crystal  symmetry  method  remark  result  measured
RuB2  Pmmn  r2SCAN meta-GGA  -  shear modulus of elasticity 181 GPa; elastic modulus (E) 451 GPa; Poisson's ratio σ 0.25; density ρ 7.58 g/cc; bulk modulus 295 GPa; A_U 0.48  Young's modulus = 366 GPa (polycrystal, nanoindentation), density = 7.567 g/cm³ (X-ray), bulk modulus = 281 GPa (X-ray diffraction under pressure)
SmPO4  P6422  r2SCAN shifted to the HSE06 gap  4f levels left out  threshold energy for direct absorption of 1 per micrometer 7.56 eV; calculated onset–gap separation (E_onset − E_gap) 0.45 eV; threshold energy for direct absorption of 10 per micrometer 7.81 eV; α_dir(589 nm) 0.00 per μm; maximum theoretical PV efficiency for a 0.5-micrometer-thick absorber (direct absorption only) 0.0 %  -